Q: What does r²SCAN+rVV10 give for acetic acid (C₂H₄O₂) [Pna2₁, #33] (remark: without LO-TO splitting)?
A: The highest optical phonon frequency at Γ is 3169 1/cm.

Task: estimate the r²SCAN+U result for CuCoGaO4 [Imma] (at 600 K).
Answer: median heat-carrier MFP 68 nm, median group velocity v_g of the heat carriers 3.8 km s⁻¹ and median lifetime of the phonons responsible for heat conduction 16 ps

Q: What does r²SCAN give for ZnGa2Se2S2 [C2]?
A: The 46 component of the elastic stiffness tensor in Voigt notation is 0.1 GPa.

Task: estimate the GGA-PBEsol result for epsilon carbide (Fe₃C).
Answer: bulk resistivity at room temperature 25 μΩ-cm
When Fe3C (Pnma) is measured, the resistivity is 100 μΩ cm (polycrystal, 295 K).

Q: What does HSE06 + spin-orbit coupling give for InMgY [P6̄2m, #189]?
A: The intrinsic carrier density at room temperature is 2.9e+20 per cm³, the intrinsic carrier density at 600 K is 3.2e+20 per cm³ and the intrinsic carrier density at 900 K is 3.8e+20 per cm³.

Q: What does r²SCAN+rVV10 give for CaY2Te4 [Imma]?
A: The rms displacement u_rms of Te along [100] at T = 298 K is 0.103 Å, the rms displacement of Te along the b axis at 298 K is 0.104 Å and the root-mean-square displacement of tellurium along the c axis at 298 K is 0.104 Å.

Q: What does HSE06 + spin-orbit coupling give for electrons in the conduction band of Ca₃Te₂S [P3̄m1, #164]?
A: The peak τ-scaled power factor σS²/τ at room temperature is 10 ×10¹⁰ W/(m K² s), the peak τ-scaled power factor σS²/τ at 600 K is 28 ×10¹⁰ W/(m K² s) and the peak τ-scaled power factor σS²/τ at 900 K is 51 ×10¹⁰ W/(m K² s).

Q: What does r²SCAN give for Mg3MoN3 [Cmcm] (at 600 K)?
A: The upper cut-off frequency enclosing 50% of the integrated spectral thermal conductivity κ(ω) for 100 nm grains is 98 1/cm and the upper cut-off frequency enclosing 90% of the integrated spectral thermal conductivity κ(ω) for 100 nm grains is 321 1/cm.

Q: What does r²SCAN+U give for IrMnZnO₆ [P3̄1c, #163] (for T = 300 K)?
A: The median speed of heat-carrying phonons along the lowest-κ direction is 1.9 km s⁻¹ and the median lifetime of the phonons responsible for heat conduction along the hardest heat-flow direction is 13 ps.

Q: What does HSE06 + spin-orbit coupling give for electrons in the conduction band of BiOSe [I4/mmm, #139]?
A: The absolute Seebeck coefficient S(T = 300 K) at doping level N = 1e+18 cm⁻³ is -445 μV K⁻¹, the absolute Seebeck coefficient S(T = 300 K) at doping level N = 1e+19 cm⁻³ is -254 μV K⁻¹, the absolute Seebeck coefficient S(T = 300 K) at doping level N = 1e+20 cm⁻³ is -106 μV K⁻¹ and the absolute Seebeck coefficient S(T = 300 K) at doping level N = 1e+21 cm⁻³ is -24 μV K⁻¹.

Task: estimate the r²SCAN + spin-orbit coupling result for electrons in the conduction band of Sn₃PbTe₄ [Cmmm, #65] (remark: The undoped crystal's own electrons and holes change the coefficient by 10 μV/K or more up to 10¹⁹ per cm³ at 300 K, up to 10¹⁹ at 600 K and up to 10²⁰ at 900 K, and the second set's often at heavier doping and lower temperature too. Those values, of which some even have their sign reversed, hang on the gap, and on giving electrons and holes the same relaxation time. r2SCAN usually makes a gap too narrow. HSE06 gives these bands a gap of 0.05 eV).
Answer: absolute Seebeck coefficient S(T = 600 K) at doping level N = 1e+18 cm⁻³ 38 μV K⁻¹, absolute Seebeck coefficient S(T = 600 K) at doping level N = 1e+19 cm⁻³ -64 μV K⁻¹, absolute Seebeck coefficient S(T = 600 K) at doping level N = 1e+20 cm⁻³ -149 μV K⁻¹ and absolute Seebeck coefficient S(T = 600 K) at doping level N = 1e+21 cm⁻³ -93 μV K⁻¹

Task: estimate the r²SCAN result for ZnRuSbO6 [P42nm] (at 300 K).
Answer: median heat-carrier MFP 57 nm, median group velocity v_g of the heat carriers 3.5 km s⁻¹ and median lifetime of the phonons responsible for heat conduction 14 ps